Simulation summary

| Formula | Symmetry | System | Method | Remark | Result | measured |
|---|---|---|---|---|---|---|
| fluorite-type strontium fluoride | - | neutral Li in an interstitial position (Li_i), F-rich limit, 24-atom supercell | LDA | doubtful: it includes the strain energy of another functional's geometry | formation energy E_f 2.2 eV | - |
| WC-type NbN | P-6m2 | (11-20) surface, 5.9 Å film | r2SCAN+SOC | - | density of states N(E) averaged over approximately EF ± 0.2 eV 0.607 states/eV per atom | - |
| ScAlN2 | #123 | (110) surface plane, 8.7 Å slab | PBE | - | VBM depth below vacuum 3.7 eV | - |
| SiGe7 | #146 | - | GFN1-xTB (tight binding) | - | volume per atom 22 Å^3/atom | - |
| zirconium ruthenium phosphide (ZrRuP) | #157 | neutral P monovacancy (VP) (next to 6 Ru and 3 Zr), 27 atoms per supercell, pure elements as reference | MACE-MPA-0 (machine-learned potential) | - | formation energy E_f 2.7 eV | - |
| Sc3In | #221 | - | PBE | - | density of states N(E) averaged over approximately EF ± 0.2 eV 1.774 states/eV per atom; mean carrier speed at the Fermi energy 1.807 10⁵ m/s | - |
| BaSrF4 | #166 | (11-20) surface plane, 6.4 Å slab | PBE | - | CBM depth below vacuum 1.0 eV | - |
| Hf2ZrCN2 | Imm2 | - | PBE | - | formation energy from the elements -1.6 eV/atom | - |
| WMo3N4 | #187 | - | vdW-DF-C09 | - | density of states N(E) averaged over approximately EF ± 0.4 eV 0.424 states/eV per atom | - |
| niobium pentoxide (Nb2O5) | #55 | neutral F in an interstitial position (F_i), 28-atom host supercell | PBEsol | - | net magnetic moment of the simulation cell (spin only) 1 Bohr magnetons; highest spin magnetic moment among all atomic sites 0.357 Bohr magnetons | - |
| lanthanum copper oxyselenide (LaCuOSe) | #129 | - | PBEsol | - | a 4.017 Å; c lattice constant 8.624 Å; density 7.096 g/cm^3; average nearest-neighbor distance 2.420 Å; min. internuclear distance 2.358 Å | a = 4.067, c = 8.801 Å |
| TiSi3C4 | #25 | neutral Ti monovacancy (VTi), 32-atom host supercell | PBEsol | - | average outward displacement of the defect's nearest neighbors -0.166 Å; maximum displacement of a host atom from its unrelaxed position 0.881 Å | - |
| δ-GaSe | P63mc | sheet, 1 layer | HSE06+D3(BJ) | - | theoretical band-gap energy 3.0 eV | GaSe (P63mc): band gap 2.3 eV (film, 3 layers, 77 K, scanning tunnelling spectroscopy) |
| InGaAl2As2Sb2 | #6 | - | PET-OMat-S+D3(BJ) (machine-learned potential) | - | formation energy from the elements -0.1 eV/atom | - |
| NaAlGe | #129 | - | r²SCAN | - | volume per atom 21 Å^3/atom | volume 21.46 Å³/atom (diffraction) |
| lithium cuprate (Li2CuO2) | #71 | (010) surface plane, 3.7 Å slab | PBEsol | - | E_vac − EF 2.8 eV | - |